Simulation summary

Crystal & Symmetry & Case & Method & Remark & Calculated band-gap energy [eV] & expt. \\
\hline
PbF4 & I4/mmm & - & HSE06@PBE & - & 3.70 & - \\
β-TeO3 & - & under biaxial strain of +1.6% in the (10-10) plane & HSE06 & - & 2.66 & unstrained TeO3 (VF3-type rhombohedral (phase I, beta-TeO3), R-3c): band gap = 3.25 eV (powder) \\
tetragonal TiGeO4 & I-4m2 & in the unit cell of TiSnO4 & PBEsol & - & 2.30 & - \\
hexagonal MoSeTe & P63mc & - & HSE06 & - & 0.00 & - \\
monoclinic Al4N3P & Pm & under biaxial strain of +3% in the (001) plane & HSE06 & - & 1.51 & - \\
tetragonal BaGaAlSe4 & P4/nbm & +1.5% biaxial strain parallel to (001), zero out-of-plane strain & r²SCANh & - & 2.98 & - \\
monoclinic SeOF2 & P21/m & - & sX-LDA & - & 5.47 & - \\
tetragonal LaPtGa3 & I4mm & - & PBEsol & - & 0.00 & - \\
triclinic Cu2GaAlOSe3 & P1 & - & r²SCAN & - & 0.44 & - \\
hexagonal YAlGe & P-62m & - & LDA & - & 0.00 & - \\
tetragonal VFe2Cu & I-4m2 & in the unit cell of VCuPd2 & vdW-DF-cx & doubtful & 0.00 & - \\
Li2Ca2AsP & P-4m2 & - & HSE06 & - & 2.43 & - \\